cubic Zn2AuHf [F-43m]
functional: SevenNet-l3i5 (machine-learned potential)
E_form: -0.28 eV atom⁻¹

Heusler GaCo2Fe, (001) in-plane biaxial strain of +2.4%
functional: r²SCAN+SOC
magnetization M: 1.31 μB/atom
lab value: unstrained GaCo2Fe (Fm-3m): saturation moment per atom = 1.292 μB

triclinic PtBaS6 [P-1]
functional: GW (G₀W₀@HSE06)
computed band gap: 3.02 eV

half-Heusler RuTaSb
functional: LDA
V/N: 18.7 Å3/atom